Task: estimate the r²SCAN result for AsBrTa [P-6m2].
Answer: density of states within about 0.2 eV of the Fermi level 0.531 states/eV per atom

Q: What does rev-vdW-DF2 give for HfMoSi₆Zr [P2]?
A: The density of states within about 0.2 eV of the Fermi level is 0.249 states/eV per atom.

Task: estimate the LDA result for PtS₄Ta [P2/m].
Answer: density of states within about 0.2 eV of the Fermi level 0.556 states/eV per atom

Task: estimate the GGA-PBEsol result for TaWAs2 [Pmm2] (-1.2% biaxial strain in the (100) plane).
Answer: density of states within about 0.2 eV of the Fermi level 0.396 states/eV per atom, mean Fermi velocity 4.381 10⁵ m/s, energy relative to the unstrained cell 5.738 meV/atom and mean in-plane stress, positive in tension -4.774 GPa

Q: What does PBE+D3(BJ) give for a sheet of CuAlAsI?
A: The density of states within about 0.2 eV of the Fermi level is 0.633 states/eV per atom.

Q: What does rev-vdW-DF2 give for rock-salt TiN [Fm-3m]?
A: The density of states within about 0.2 eV of the Fermi level is 0.415 states/eV per atom and the mean Fermi velocity is 7.151 10⁵ m/s.

Q: What does r²SCAN give for Ba2FeTaO6 [P4/mmm] (remark: not the ground state)?
A: The density of states within about 0.2 eV of the Fermi level is 0.152 states/eV per atom, the spin polarisation near the Fermi level is -70.88 % and the largest spin moment on one atom is 3.988 μB.

Q: What does GGA-PBE give for Nb₂Ta [Fmmm] (-0.8% isotropic strain within the (001) plane)?
A: The density of states within about 0.2 eV of the Fermi level is 1.452 states/eV per atom, the mean Fermi velocity is 4.626 10⁵ m/s, the energy relative to the unstrained cell is 1.548 meV/atom and the mean in-plane stress, positive in tension is -1.675 GPa.

Q: What does GGA-PBE give for NiPdSi₂ [Pmn2₁] (-2.4% isotropic strain within the (010) plane)?
A: The density of states within about 0.2 eV of the Fermi level is 0.295 states/eV per atom.

Q: What does GGA-PBE give for AlCo₂Nb [P4/mmm]?
A: The density of states within about 0.2 eV of the Fermi level is 0.489 states/eV per atom, the mean Fermi velocity is 3.172 10⁵ m/s, the spin polarisation near the Fermi level is 49.92 % and the largest spin moment on one atom is 0.966 μB.
As measured, AlCo2Nb (Fm-3m) has an ordered moment of 0.67 μB (for Co).

Q: What does LDA give for CaCuP [P6₃/mmc] (uniaxially strained by +3% along [0001])?
A: The density of states within about 0.2 eV of the Fermi level is 0.192 states/eV per atom.

Task: estimate the r²SCAN result for bcc Fe [Im-3m] (-1% isotropic strain within the (001) plane).
Answer: density of states within about 0.2 eV of the Fermi level 0.716 states/eV per atom, mean Fermi velocity 4.434 10⁵ m/s, spin polarisation near the Fermi level -66.84 % and largest spin moment on one atom 2.664 μB
Experiment gives unstrained Fe (α, Im-3m) an ordered moment of 2.175 μB (for Fe, 300 K, spin moment).

Q: What does GGA-PBEsol give for hcp Cu (+2.4% (11-20) biaxial strain, out-of-plane dimension fixed)?
A: The density of states within about 0.2 eV of the Fermi level is 0.333 states/eV per atom, the mean Fermi velocity is 9.560 10⁵ m/s and the mean in-plane stress, positive in tension is 7.765 GPa.

Q: What does GGA-PBEsol give for CdLi₂Pb [Fm-3m]?
A: The density of states within about 0.2 eV of the Fermi level is 0.325 states/eV per atom, the mean Fermi velocity is 10.71 10⁵ m/s, the shear modulus (Hill average) is 18.53 GPa, the Young's modulus (Hill average) is 47.66 GPa, the elastic constant C11 is 46.33 GPa and the elastic constant C12 is 32.46 GPa.

Q: What does r²SCAN give for FePtNi4 [P3m1] (+1% biaxial strain in the (0001) plane)?
A: The density of states within about 0.2 eV of the Fermi level is 1.197 states/eV per atom, the spin polarisation near the Fermi level is -75.11 % and the largest spin moment on one atom is 2.887 μB.

Task: estimate the GGA-PBE result for AgTi₂ [I4/mmm] (constrained to the Zr₂Ag lattice) (remark: doubtful).
Answer: density of states within about 0.2 eV of the Fermi level 0.741 states/eV per atom